Computed values

We ran PET-OMAD-S (machine-learned potential) on MgNZr<sub>3</sub> (Pmmm, orthorhombic) and found that its lowest optical phonon at the zone centre (negative if imaginary) is 134.6 cm⁻¹.
When ordered Ba<sub>0.5</sub>Sr<sub>0.5</sub>O (P4/mmm, tetragonal) is calculated with HSE (remark: doubtful: it includes the strain energy of another functional's geometry), the energy of mixing from BaO and SrO in the Fm-3m structure is 46.01 meV/atom.
When Ag<sub>3</sub>BiSe<sub>4</sub> (C2/m, monoclinic) is calculated with MACE-MPA-0 (machine-learned potential), the lowest optical phonon at the zone centre (negative if imaginary) is 36.75 cm⁻¹.
When Zr2Ge (P4/nmm) is calculated with GGA-PBEsol, the volume is 20 Å³ per atom.
We ran GGA-PBEsol on S<sub>2</sub>TeZn<sub>3</sub> (Imm2, orthorhombic) (remark: doubtful) and found that its static permittivity is 10.
We ran GGA-PBEsol on Cu<sub>3</sub>Ti<sub>2</sub> (C2/m, monoclinic) and found that its energy of formation is -0.1 eV per atom. Measurements on Cu3Ti2 (P4/nmm) find a formation enthalpy of -46.8 kJ/mol (calorimetry).
We ran PET-OMat-S (machine-learned potential) on IrSi<sub>2</sub>Ti (Pmc2<sub>1</sub>, orthorhombic) (remark: without LO-TO splitting) and found that its top optical phonon is 467 cm⁻¹.
We ran OFR2 on face-centered tetragonal indium and found that its resistivity times mean free path, ρλ (in the basal plane) is 7.405 10⁻¹⁶ Ω m² and its resistivity times mean free path, ρλ (along c) is 7.208 10⁻¹⁶ Ω m².